## RbFe2Se3 in Cmcm, at 300 K
r2SCAN+rVV10 results
lattice heat conductivity: 1.1 W m⁻¹ K⁻¹
isotope-pure lattice thermal conductivity (LTC): 1.2 W m⁻¹ K⁻¹
κ_lat (grain size 100 nm): 1.0 W m⁻¹ K⁻¹
phonon thermal diffusivity: 0.76 mm²/s
isochoric heat capacity Cv: 1.51 MJ/(m³ K)
heat-capacity-weighted anharmonic linewidth-to-frequency ratio in percent: 2.2

## Mg3MnO4 in Pmmm, at 600 K
r2SCAN+U results
lattice heat conductivity: 8.8 W m⁻¹ K⁻¹
isotope-pure lattice thermal conductivity (LTC): 8.9 W m⁻¹ K⁻¹
κ_lat (grain size 100 nm): 5.9 W m⁻¹ K⁻¹
phonon thermal diffusivity: 2.2 mm²/s
isochoric heat capacity Cv: 3.97 MJ/(m³ K)
heat-capacity-weighted anharmonic linewidth-to-frequency ratio in percent: 3.6

## Sr3Fe2(SeO3)6 in R-3c, at 300 K
r2SCAN+U results
κ_L along a: 2.3 W m⁻¹ K⁻¹
phonon thermal conductivity along b: 2.3 W m⁻¹ K⁻¹
κ_ph ∥ c: 2.1 W m⁻¹ K⁻¹

## Ni5(SeO3)4Br2 in P-1, at 300 K
r2SCAN+U results
κ_L along a: 3.0 W m⁻¹ K⁻¹
phonon thermal conductivity along b: 2.5 W m⁻¹ K⁻¹
κ_ph ∥ c: 1.6 W m⁻¹ K⁻¹

## CaPd(CO3)2 in R-3, at 300 K
r2SCAN results
lattice heat conductivity: 5.6 W m⁻¹ K⁻¹
isotope-pure lattice thermal conductivity (LTC): 5.6 W m⁻¹ K⁻¹
κ_lat (grain size 100 nm): 4.0 W m⁻¹ K⁻¹
phonon thermal diffusivity: 2.4 mm²/s
isochoric heat capacity Cv: 2.31 MJ/(m³ K)
heat-capacity-weighted anharmonic linewidth-to-frequency ratio in percent: 1.9

## Mg4TiN4 in P-1, at 300 K
r2SCAN results
lattice heat conductivity: 13 W m⁻¹ K⁻¹
isotope-pure lattice thermal conductivity (LTC): 13 W m⁻¹ K⁻¹
κ_lat (grain size 100 nm): 8.2 W m⁻¹ K⁻¹
phonon thermal diffusivity: 5.1 mm²/s
isochoric heat capacity Cv: 2.56 MJ/(m³ K)
heat-capacity-weighted anharmonic linewidth-to-frequency ratio in percent: 1.1

## BaSe3 in P-42_1m, at 300 K
r2SCAN+rVV10 results
κ_L along a: 1.4 W m⁻¹ K⁻¹
phonon thermal conductivity along b: 1.4 W m⁻¹ K⁻¹
κ_ph ∥ c: 1.3 W m⁻¹ K⁻¹
experimental value: thermal conductivity = 1.07 W/(m K) (polycrystal, 295 K, total thermal conductivity of a semiconductor)

## InGaWO6 in P-31c, at 600 K
r2SCAN results
lattice heat conductivity: 3.3 W m⁻¹ K⁻¹
isotope-pure lattice thermal conductivity (LTC): 3.3 W m⁻¹ K⁻¹
κ_lat (grain size 100 nm): 2.6 W m⁻¹ K⁻¹
phonon thermal diffusivity: 0.99 mm²/s
isochoric heat capacity Cv: 3.35 MJ/(m³ K)
heat-capacity-weighted anharmonic linewidth-to-frequency ratio in percent: 6.3

## MgS in P63mc, at 300 K
r2SCAN results
κ_L along a: 32 W m⁻¹ K⁻¹
phonon thermal conductivity along b: 32 W m⁻¹ K⁻¹
κ_ph ∥ c: 23 W m⁻¹ K⁻¹

## NiIn2Se4 in P1, at 600 K
r2SCAN+rVV10 results
κ_L along a: 0.92 W m⁻¹ K⁻¹
phonon thermal conductivity along b: 0.97 W m⁻¹ K⁻¹
κ_ph ∥ c: 1.1 W m⁻¹ K⁻¹

## ZrVSi2O7 in C2, at 300 K
r2SCAN+U results
lattice heat conductivity: 7.5 W m⁻¹ K⁻¹
isotope-pure lattice thermal conductivity (LTC): 7.6 W m⁻¹ K⁻¹
κ_lat (grain size 100 nm): 4.8 W m⁻¹ K⁻¹
phonon thermal diffusivity: 3.2 mm²/s
isochoric heat capacity Cv: 2.37 MJ/(m³ K)
heat-capacity-weighted anharmonic linewidth-to-frequency ratio in percent: 1.9

## Zn3GaCr8S16 in R3m, at 600 K
r2SCAN results
remark: metallic, and in good metals electrons carry most of the heat; the lattice part leaves out scattering by electrons, so may be too high
lattice heat conductivity: 8.2 W m⁻¹ K⁻¹
isotope-pure lattice thermal conductivity (LTC): 8.2 W m⁻¹ K⁻¹
κ_lat (grain size 100 nm): 4.7 W m⁻¹ K⁻¹
phonon thermal diffusivity: 3.6 mm²/s
isochoric heat capacity Cv: 2.24 MJ/(m³ K)
heat-capacity-weighted anharmonic linewidth-to-frequency ratio in percent: 1.5

## RbPt(SO4)2 in P-1, at 600 K
r2SCAN results
κ_L along a: 1.5 W m⁻¹ K⁻¹
phonon thermal conductivity along b: 0.56 W m⁻¹ K⁻¹
κ_ph ∥ c: 0.78 W m⁻¹ K⁻¹

## orthorhombic MgGeN2, at 600 K
r2SCAN results
lattice heat conductivity: 28 W m⁻¹ K⁻¹
isotope-pure lattice thermal conductivity (LTC): 30 W m⁻¹ K⁻¹
κ_lat (grain size 100 nm): 14 W m⁻¹ K⁻¹
phonon thermal diffusivity: 9.0 mm²/s
isochoric heat capacity Cv: 3.16 MJ/(m³ K)
heat-capacity-weighted anharmonic linewidth-to-frequency ratio in percent: 0.98

## Ag2InGaO4 in P-3m1, at 300 K
r2SCAN results
lattice heat conductivity: 13 W m⁻¹ K⁻¹
isotope-pure lattice thermal conductivity (LTC): 13 W m⁻¹ K⁻¹
κ_lat (grain size 100 nm): 8.2 W m⁻¹ K⁻¹
phonon thermal diffusivity: 5.2 mm²/s
isochoric heat capacity Cv: 2.53 MJ/(m³ K)
heat-capacity-weighted anharmonic linewidth-to-frequency ratio in percent: 2.4

## RhRuF6 in R-3, at 600 K
r2SCAN results
κ_L along a: 7.8 W m⁻¹ K⁻¹
phonon thermal conductivity along b: 7.8 W m⁻¹ K⁻¹
κ_ph ∥ c: 12 W m⁻¹ K⁻¹